{"formula": "Ga2AlSb3", "sg": "I-4m2", "case": "+1.5% shear strain between [110] and [001]", "xc": "DFT (PBE)", "average nearest-neighbor distance [Å]": 2.687, "smallest first-neighbour distance of antimony [Å]": 2.684, "longest Sb bond length in the first coordination shell [Å]": 2.701}
{"formula": "Lu2GaAlO6", "sg": "C2/m", "xc": "DFT (PBEsol)", "avg. 1NN shell distance (Lu site) [Å]": 2.211}
{"formula": "WMoS2Se2", "sg": "P-6m2", "case": "+0.5% uniaxial strain along [1-100]", "xc": "PBE+D3(BJ)", "mh* (harmonic average over directions) [mₑ]": 0.740, "total energy per atom referenced to zero strain [meV/atom]": 0.255, "uniaxial stress (+ tensile, − compressive) [GPa]": 1.024}
{"formula": "LiOsO3", "sg": "R-3c", "case": "-1.5% biaxial strain in the (0001) plane", "xc": "DFT (PBEsol)", "DOS near EF (about ±0.2 eV) [states/eV per atom]": 0.552, "total energy per atom referenced to zero strain [meV/atom]": 4.234, "avg. in-plane stress (+ = tension) [GPa]": -4.455}
{"formula": "TiNbCo6", "sg": "P4/mmm", "case": "+2% uniaxial strain along [001], other dimensions held", "xc": "DFT (PBEsol)", "remark": "doubtful", "total energy per atom referenced to zero strain [meV/atom]": 4.455}
{"formula": "TaS", "sg": "P6_3/mmc", "xc": "SCAN", "DOS near EF (about ±0.2 eV) [states/eV per atom]": 0.571, "mean carrier speed at the Fermi energy [10⁵ m/s]": 6.285}
{"formula": "LuGa2AlO6", "sg": "R3", "case": "on the lattice of ScGa2AlO6", "xc": "DFT (PBE)", "mh* (harmonic average over directions) [mₑ]": 2.014}
{"formula": "ZrSiC2", "sg": "P6_3mc", "xc": "PET-MAD-S 1.6+D3(BJ) (machine-learned potential)", "remark": "without LO-TO splitting", "maximum zone-center phonon frequency (no LO-TO splitting) [cm-1]": 874}
{"formula": "Co2NiSi3", "sg": "P-3m1", "case": "on the lattice of Co2NiAl3", "xc": "DFT (PBE)", "average nearest-neighbor distance [Å]": 2.449, "mean Si-site bond distance (CN = 8) [Å]": 2.487}
{"formula": "33R-SiC", "xc": "PET-OMat-S (machine-learned potential)", "mean atomic volume [Å^3/atom]": 10.5, "lab value": "SiC (P3m1): volume = 10.34 Å³/atom (diffraction)"}
{"formula": "WTe2", "case": "atomically thin sheet, +3% biaxial strain in its plane", "xc": "Stillinger-Weber (force field)", "total energy per atom referenced to zero strain [meV/atom]": 20.23, "average in-plane stress (tensile positive) [N/m]": 2.761}
{"formula": "NaCl-type MgTe", "xc": "hybrid DFT (HSE06)", "calculated electronic band gap [eV]": 1.10, "lab value": "MgTe (F-43m): band gap = 3.67 eV (2 K)"}
{"formula": "NdTiO2S", "sg": "P4/mmm", "xc": "DFT (PBE)", "magnetization M [μB/atom]": 0.71}
{"formula": "GaS", "sg": "P-6m2", "xc": "DFT (r2SCAN)", "calculated minimum direct band gap [eV]": 2.135, "lab value": "GaS (phase not stated): smallest direct gap = 3.05 eV (single crystal, 77 K)"}
{"formula": "Bi2Te3", "case": "atomically thin sheet, -1% biaxial strain in its plane", "xc": "DFT (r2SCAN)", "ionization energy [eV]": 5.48}
{"formula": "ZrWN2", "sg": "P-6m2", "xc": "PET-OMat-S (machine-learned potential)", "formation enthalpy [eV/atom]": -0.87}